Calculated properties

Pd3Au3Sb2 (palladium gold antimonide) (R-3m, rhombohedral) by MACE-MPA-0 (machine-learned potential) (remark: without LO-TO splitting) -> highest Γ-point phonon frequency 157 cm^-1
GaBNAs (P-6m2, hexagonal), uniaxial [11-20] strain of +2%, laterally clamped by DFT-LDA (remark: without LO-TO splitting) -> highest Γ-point phonon frequency 898 cm^-1
ordered Sn0.5Ge0.5Te (P4/mmm, tetragonal), biaxial ε∥ = -1%, (100) plane by PET-OMat-S (machine-learned potential) (remark: without LO-TO splitting) -> highest Γ-point phonon frequency 97 cm^-1
PbSi3C2Ge2 (P3m1, trigonal) by GFN1-xTB (tight binding) (remark: without LO-TO splitting) -> highest Γ-point phonon frequency 720 cm^-1
HfWN2 (hafnium tungsten nitride) (P-6m2, hexagonal) by PET-OMat-S (machine-learned potential) (remark: without LO-TO splitting) -> highest Γ-point phonon frequency 578 cm^-1
AlSc3O6 (aluminum scandium oxide) (Cm, monoclinic) by MACE-MPA-0 (machine-learned potential) (remark: without LO-TO splitting) -> highest Γ-point phonon frequency 674 cm^-1
WC-type niobium nitride, -1% strain applied along the [0001] axis by GGA-PBE (remark: without LO-TO splitting) -> highest Γ-point phonon frequency 539 cm^-1
PdCoSi2 (palladium cobalt silicide) (P4/mmm, tetragonal) by GGA-PBE (remark: without LO-TO splitting) -> highest Γ-point phonon frequency 353 cm^-1
HfSSe (C2/m, monoclinic), shear strain of +3.6% between the [010] and [100] directions by rev-vdW-DF2 (remark: without LO-TO splitting) -> highest Γ-point phonon frequency 306 cm^-1
K2GeAs2 (Ibam, orthorhombic) by r2SCAN meta-GGA (remark: without LO-TO splitting) -> highest Γ-point phonon frequency 272 cm^-1
GaS (gallium(II) sulfide), freestanding sheet, with the lattice vectors of GaSe by r2SCAN meta-GGA (remark: without LO-TO splitting) -> highest Γ-point phonon frequency 341 cm^-1
MoAl intermetallic (Cmmm, orthorhombic) by rev-vdW-DF2 (remark: without LO-TO splitting) -> highest Γ-point phonon frequency 354 cm^-1
ZrFePd intermetallic (Imma, orthorhombic) by PET-OMat-S (machine-learned potential) (remark: without LO-TO splitting) -> highest Γ-point phonon frequency 304 cm^-1
As3Sb (Pm, monoclinic) by DFT-LDA (remark: without LO-TO splitting) -> highest Γ-point phonon frequency 219 cm^-1
ScVAs2 (scandium vanadium arsenide) (R-3m, rhombohedral) by PET-OMat-S (machine-learned potential) (remark: without LO-TO splitting) -> highest Γ-point phonon frequency 250 cm^-1
Hf2ZrS2Se4, freestanding sheet, uniaxial strain of +2.25% in the sheet plane, transverse to the shortest primitive vector, no Poisson relaxation by GGA-PBEsol (remark: without LO-TO splitting) -> highest Γ-point phonon frequency 295 cm^-1
BaCaF4 (R-3m) by GGA-PBEsol (remark: without LO-TO splitting) -> highest Γ-point phonon frequency 325 cm^-1
perite (PbBiO2Cl) by GGA-PBEsol (remark: without LO-TO splitting) -> highest Γ-point phonon frequency 526 cm^-1
diamond-cubic germanium by GFN1-xTB (tight binding) (remark: without LO-TO splitting) -> highest Γ-point phonon frequency 229 cm^-1 [experiment: highest zone-centre phonon = 300.7 cm⁻¹ (diamond, single crystal, 298 K, Raman scattering)]
Si2CGe (P-4m2, tetragonal) by PET-OMat-S (machine-learned potential) (remark: without LO-TO splitting) -> highest Γ-point phonon frequency 598 cm^-1
wurtzite indium antimonide (P6_3mc, hexagonal) by PET-OMat-S+D3(BJ) (machine-learned potential) (remark: without LO-TO splitting) -> highest Γ-point phonon frequency 171 cm^-1 [experiment: InSb (F-43m): highest zone-centre phonon = 184.8 cm⁻¹]
MnRu intermetallic (Pm-3m, cubic) by GGA-PBEsol (remark: without LO-TO splitting) -> highest Γ-point phonon frequency 232 cm^-1
Ba2TiTaO6 (barium titanium tantalum oxide) (P4/mmm, tetragonal), shear strain of +3.38% between the [100] and [001] directions by GGA-PBE (remark: without LO-TO splitting) -> highest Γ-point phonon frequency 584 cm^-1
SrZn3O4 (strontium zinc oxide) (R-3m, rhombohedral) by SevenNet-l3i5+D3(BJ) (machine-learned potential) (remark: without LO-TO splitting) -> highest Γ-point phonon frequency 509 cm^-1